First-principles data

In the lab, ZrO2 (P21/c) shows a volume of 11.73 Å³/atom (298 K, diffraction).
Task: estimate the r²SCAN result for anatase-type zirconia (I41/amd, #141).
Answer: V/N 14.4 A^3/atom

Task: estimate the HSE result for hexagonal Ba5CuO(PO4)3 (P63/m, #176).
Answer: V/N 16.1 A^3/atom